DFT results

| compound | symmetry | system | functional | remark | average volume per atom [Å³/atom] | observed |
|---|---|---|---|---|---|---|
| LiVRuSi | F-43m | - | HSE06 | - | 12.2 | - |
| AgAuGa2Se8 | P-1 | - | MACE-MPA-0 (machine-learned potential) | - | 23.8 | - |
| CdNi₅ | Cmmm | - | PBEsol | - | 11.7 | - |
| NbPd | P4/nmm | - | SCAN | - | 16.4 | - |
| TaPt3Se8 | C2/m | -1.6% uniaxial strain along [001] | r2SCAN+D3(BJ) | - | 22.1 | - |
| Pt5PdS12 | C2/m | - | r2SCAN+D3(BJ) | - | 19.1 | - |
| Cu₃W | Fm3̄m | -3.6% (001) biaxial strain | PBEsol | - | 12.5 | - |
| Cd₄S₂SeTe | P3m1 | - | LDA | - | 27.3 | - |
| AlGe₃Ni₄Y₂ | P4̄m2 | +1.5% strain applied along the [100] axis | PBEsol | - | 15.6 | - |
| LaNiO₄ | P1̄ | - | PET-OMat-S (machine-learned potential) | - | 13.2 | - |
| Al₂CuInO₄ | P6̄m2 | -2.25% strain applied along the [112̄0] axis | PBEsol | - | 10.7 | - |
| Co₂Ge₃RhSc₃ | Amm2 | - | PBEsol | - | 15.1 | - |
| C₈H₁₀ClN₃O | P1̄ | pressure: 1.5 GPa | PET-OMAD-S+D3(BJ) (machine-learned potential) | doubtful: it relaxed to a cell whose proportions differ from the given one's by over 8% | 8.7 | C8H10ClN3O (P-1) at ambient pressure: volume = 10.06 Å³/atom (150 K, diffraction) |
| rutile-type zirconium(IV) oxide | - | - | PET-OMat-S+D3(BJ) (machine-learned potential) | - | 12.9 | ZrO2 (P21/c): volume = 11.73 Å³/atom (298 K, diffraction) |
| B₄CCl₆O | R3m | - | PET-OMat-S+D3(BJ) (machine-learned potential) | - | 21.9 | volume = 22.69 Å³/atom (292 K, diffraction) |
| Nb5B6 | Cmmm | +0.5% uniaxial strain along [010] | CHGNet 0.3.0 (machine-learned potential) | - | 11.0 | - |
| Al₄CdIr₄Mg₃Rh₄ | P4̄3m | - | SevenNet-0 (machine-learned potential) | - | 14.6 | - |
| K₂O₅Zr₂ | C2/m | - | r2SCAN | - | 18.4 | K2O5Zr2 (Pnna): volume = 15.36 Å³/atom (diffraction) |
| Br₂Cl₂CuTl₂ | I4/mmm | -1% (110) biaxial strain | r2SCAN | - | 27.0 | - |
| Hg₃PbTe₄ | P4̄3m | - | WC | - | 36.6 | - |
| Ge₃In₂Mg₃ | Immm | - | r2SCAN | - | 21.1 | - |
| MnAg5 | Amm2 | - | PET-OMat-S (machine-learned potential) | not the ground state | 17.5 | - |
| SrAsH | R3m | +1.5% biaxial strain in the (0001) plane | r2SCAN | - | 22.8 | - |
| AgSbSn | R3̄m | - | PET-OMat-S (machine-learned potential) | doubtful: it relaxed to a cell whose proportions differ from the given one's by over 8% | 26.7 | - |
| elemental sulfur | C2/c | - | HSE06+D3 | - | 28.1 | S (Fddd): volume = 25.52 Å³/atom (diffraction) |
| CoFePd₂ | Imm2 | - | LDA | - | 12.6 | - |
| Hg3Zn5S6Te2 | P3m1 | - | r2SCAN+rVV10+SOC | - | 23.6 | - |
| FeLuO₆Sr₂ | Fm3̄m | -1% (001) biaxial strain | r2SCAN | not the ground state | 12.5 | - |
| sodium metaantimonite | C2/c | - | PBEsol | - | 15.1 | - |
| Ge₅SSe₂Te₂ | R3̄m | pressure: 3 GPa | PBEsol | - | 21.6 | - |
| CrMoPt₆ | P4/mmm | - | r2SCAN | - | 15.1 | - |
| BiF₆Tl | Fm3̄m | +1.2% strain applied along the [001] axis | r2SCAN | - | 21.8 | - |